Simulation summary

Q: What does DFT (PBEsol) give for cobalt on the magnesium site in Ta$_2$MgO$_6$ [#136] (1 in every 4 substituted)?
A: The computed energy separation between the highest filled and lowest empty states is 0.312 eV.

Task: estimate the vdW-DF-cx result for SrLi$_2$AsH [#63].
Answer: average volume per atom 17.3 A^3/atom

Task: estimate the HSE06 hybrid DFT result for ordered Ba$_{0.5}$Sr$_{0.5}$RuTeO$_6$ [#5].
Answer: magnetization M 0.22 μB per atom

Task: estimate the AM05 result for zirconium on the hafnium site in Ag$_3$HfS$_4$ [#215] (1 in every 4 substituted) (remark: doubtful: it includes the strain energy of another functional's geometry).
Answer: substitution energy E$_{sub}$ 0.07 eV

Q: What does DFT (PBEsol) give for iron on the titanium site (site 1 of 2) in ordered Hf$_{0.5}$Ti$_{2.5}$NbN$_4$ [#139] (20% Fe-doped)?
A: The cell parameter a is 6.087 Å, the lattice constant c is 8.565 Å, the average distance from the dopant site to its 6 nearest neighbors is 2.215 Å and the relative change in mean atomic volume is 0.083 %.

Q: What does GAM give for the (10$\bar{1}$0) facet of HfMgN$_2$ [#166] (thickness t = 3.7 Å)?
A: The IP is 3.69 eV.

Q: What does PBEsol+U give for GeCu$_2$O$_4$ [#15]?
A: The largest on-site spin moment is 0.667 μB.
Measurements on GeCu2O4 (I41/amd) find an ordered moment of 0.89 μB (for Cu, 2 K, neutron powder diffraction).

Task: estimate the optB86b-vdW result for Se substituting for Te (next to 2 Cd and 2 Hg) in Cd4HgS3Te2 [Cm] (1 in 6).
Answer: computed energy separation between the highest filled and lowest empty states 0.107 eV

Q: What does HSE06 hybrid DFT give for a (010) film of PtPd4Bi (about 8 Å thick (on the ordered crystal's own axes), with Ni for the outermost Pd)?
A: The magnetization M is 0.37 μB per atom.

Q: What does DSH give for hafnium on the magnesium site in spinel Mg$_2$SiO$_4$ (1 in every 8 substituted)?
A: The computed widest gap in the density of states around E$_F$ is 5.580 eV and the computed energy separation between the highest filled and lowest empty states is 3.280 eV.
When undoped Mg2SiO4 (forsterite, Pnma) is measured, the band gap is 8.7 eV (300 K, normal-incidence specular reflectance).

Q: What does DFT (PBEsol) give for Zn$_7$S$_3$TeSe$_3$ [#8]?
A: The ΔE$_f$ is -0.67 eV atom⁻¹.

Task: estimate the HSE06 hybrid DFT result for a two-dimensional crystal of Pt$_3$TeSe$_5$ (remark: doubtful).
Answer: EA 4.32 eV

Task: estimate the AM05 result for PbGeGa$_2$F$_{10}$ [#5] (remark: doubtful: it includes the strain energy of another functional's geometry).
Answer: alloy formation enthalpy from the C2/c parent compounds PbGaF$_5$ and GeGaF$_5$ 13.22 meV atom⁻¹

Task: estimate the HSE06 hybrid DFT result for the (110) facet of Zr$_5$NO$_2$ [#15] (thickness t = 9.8 Å).
Answer: computed energy band gap 0.00 eV

Q: What does BEEF-vdW give for NbZr$_2$Hf$_2$N$_5$ [#107]?
A: The average DOS within approximately ±0.4 eV of the Fermi level is 0.316 states/eV per atom.

Q: What does GLLB-SC give for the (010) surface of Al2GaP2As [Imm2] (7.8 Å film)?
A: The computed smallest valence-to-conduction band gap at the same k-point is 2.746 eV.

Task: estimate the HSE06 hybrid DFT result for the (100) facet of ordered Mg$_{0.5}$Zn$_{0.5}$O [#51] (thickness t = 19.1 Å).
Answer: IP 6.06 eV

Q: What does r2SCAN meta-GGA give for GaCoRhMn [#216]?
A: The computed energy band gap is 0.00 eV.

Task: estimate the HSE06 hybrid DFT result for Al$_4$Ni$_2$HfY [#38].
Answer: average DOS within approximately ±0.2 eV of the Fermi level 0.209 states/eV per atom

Q: What does PET-OMat-S (machine-learned potential) give for Rh$_2$Mo [#62]?
A: The ΔE$_f$ is -0.25 eV atom⁻¹.

Q: What does DD-RSH-CAM give for Ge substituting for P in CsTaP2O8 [C2/m] (1 in 6) (remark: doubtful)?
A: The computed widest gap in the density of states around E$_F$ is 6.125 eV.

Task: estimate the SevenNet-l3i5 (machine-learned potential) result for the (001) facet of MoTaSi [#62] (thickness t = 8.0 Å).
Answer: E$_{surf}$ 2.13 J m-2

Task: estimate the SCAN result for the (100) facet of SnCdK$_2$S$_4$ [#121] (thickness t = 15.4 Å).
Answer: IP 6.34 eV

Task: estimate the DFT-LDA result for the (010) surface of MgCdSe2 [Cm] (4.3 Å film) (remark: doubtful: it includes the strain energy of another functional's geometry).
Answer: E$_{surf}$ 0.48 J m-2